Experiment gives Hg1 Sr1 (Pm-3m) a volume of 30.16 Å³/atom (diffraction).
Q: What does r2SCAN+D3(BJ) give for Hg1 Sr1 in No. 221?
A: The volume is 30.8 Å³ per atom.

Q: What does MACE-MPA-0 (machine-learned potential) give for Mn3 O12 Sr1 V4 in No. 204 (remark: without LO-TO splitting)?
A: The highest zone-center phonon is 418 cm⁻¹.

Task: estimate the MACE-MPA-0 (machine-learned potential) result for Hf1 Ni1 Si2 in No. 31 (ε = +1.5% along [100], all other strain components zero).
Answer: energy relative to the unstrained cell 2.363 meV/atom and uniaxial stress, positive in tension 3.496 GPa

Q: What does PBE give for SrVO3 in Pm-3m (on the lattice of SrMoO3)?
A: The magnetic moment is 0.09 μB per atom.

Task: estimate the optB86b-vdW result for C2 Hf2 N3 Ti3 in No. 139 ((001) plane strained biaxially by +2.4%, remaining dimensions unchanged).
Answer: density of states within about 0.2 eV of the Fermi level 0.379 states/eV per atom, energy relative to the unstrained cell 22.30 meV/atom and mean in-plane stress, positive in tension 13.47 GPa

Task: estimate the PBEsol result for As3 Hg1 Li1 O6 in No. 146.
Answer: volume 18.9 Å³ per atom

Task: estimate the PBE result for Ta3Si5 in P4/mmm.
Answer: density of states within about 0.2 eV of the Fermi level 0.775 states/eV per atom

Task: estimate the MACE-MPA-0 (machine-learned potential) result for AuInSe2 in P3m1.
Answer: shear modulus (Hill average) 4.34 GPa, Young's modulus (Hill average) 12.41 GPa, elastic constant C11 65.42 GPa, elastic constant C12 51.43 GPa, elastic constant C13 11.57 GPa and elastic constant C33 27.61 GPa

Measurements on WO2 (P21/c) find a volume of 11.09 Å³/atom (diffraction).
Task: estimate the LDA result for rutile WO2.
Answer: volume 10.8 Å³ per atom

Task: estimate the MACE-MPA-0 (machine-learned potential) result for L12 FeCu3 (remark: not the ground state).
Answer: longitudinal speed of sound in a polycrystal 4.872 km/s, transverse speed of sound in a polycrystal 2.422 km/s and elastic Debye temperature 351.4 K

In experiments on CdTe (F-43m), the bulk modulus is 42 GPa (zincblende).
Q: What does r2SCAN give for zinc-blende CdTe in F-43m?
A: The bulk modulus is 40 GPa.

When Si (Fd-3m) is measured, the shear modulus is 66.6 GPa (isotropic aggregate from single-crystal elastic data), the Young's modulus is 165 GPa (single crystal, whisker), the C11 is 166 GPa (diamond, ultrasonic wave propagation), the C12 is 65.23 GPa (single crystal, 298 K) and the C44 is 79.6 GPa (cubic, single crystal, 298 K).
Task: estimate the SCAN result for diamond cubic Si in No. 227.
Answer: shear modulus (Hill average) 69.90 GPa, Young's modulus (Hill average) 169.0 GPa, elastic constant C11 167.7 GPa, elastic constant C12 61.38 GPa and elastic constant C44 83.98 GPa

Q: What does PBEsol give for Al2 Co1 Cu1 in No. 123?
A: The density is 6.034 g/cm³, the mean distance to the nearest neighbour is 2.482 Å, the lattice constant a is 2.855 Å, the lattice constant c is 5.956 Å and the mean distance from the Al site to its 14 nearest neighbours is 2.675 Å.

Q: What does PBE give for P6 Pb1 Sn2 Zn3 in No. 115?
A: The shear modulus (Hill average) is 36.87 GPa, the Young's modulus (Hill average) is 92.44 GPa, the elastic constant C11 is 121.0 GPa, the elastic constant C12 is 22.41 GPa, the elastic constant C13 is 45.86 GPa and the elastic constant C33 is 93.11 GPa.

Task: estimate the PBEsol result for As4 Li7 Mn1 in No. 111 (remark: doubtful: it includes the strain energy of another functional's geometry).
Answer: formation energy -0.44 eV per atom

Q: What does PBEsol give for Cl1 Ta2 in No. 12?
A: The volume is 17.2 Å³ per atom.

Task: estimate the PBEsol result for ordered Zr0.5Ti0.5O2 in No. 119 (ε = +1% along [110], all other strain components zero).
Answer: mean distance to the nearest neighbour 1.985 Å, shortest distance from O to its first shell of neighbours 1.968 Å and longest distance from O to its first shell of neighbours 2.170 Å

Q: What does LDA give for L1₂-ordered Pt3Ag (+1.5% (110) biaxial strain)?
A: The density of states within about 0.2 eV of the Fermi level is 0.874 states/eV per atom, the energy relative to the unstrained cell is 7.758 meV/atom and the mean in-plane stress, positive in tension is 5.608 GPa.

Task: estimate the r2SCAN+rVV10 result for Mo1 Re1 Se4 in No. 187 (at 6 gigapascals).
Answer: density of states within about 0.2 eV of the Fermi level 0.513 states/eV per atom

Task: estimate the PBE+D3(BJ) result for 1T-PtSe2 (-3% (0001) biaxial strain) (remark: without LO-TO splitting).
Answer: highest zone-center phonon 223 cm⁻¹

Q: What does SevenNet-l3i5 (machine-learned potential) give for Al2 Ce1 O6 Pb1 in No. 155 (-2.4% (0001) biaxial strain)?
A: The volume is 10.7 Å³ per atom.

Q: What does r2SCAN give for Rh1 Ru5 in No. 12 (+0.8% (001) biaxial strain)?
A: The longest distance from Rh to its first shell of neighbours is 2.737 Å and the strain normal to the (001) plane is -0.367 %.

Measurements on AlSb (F-43m) find a smallest direct gap of 2.21 eV (298 K).
Task: estimate the WC result for wurtzite AlSb in No. 186.
Answer: computed smallest direct gap 0.955 eV

Task: estimate the PET-OMat-S (machine-learned potential) result for Fe3C in Pnma (-2.4% biaxial strain in the (001) plane).
Answer: energy relative to the unstrained cell 11.65 meV/atom and mean in-plane stress, positive in tension -8.175 GPa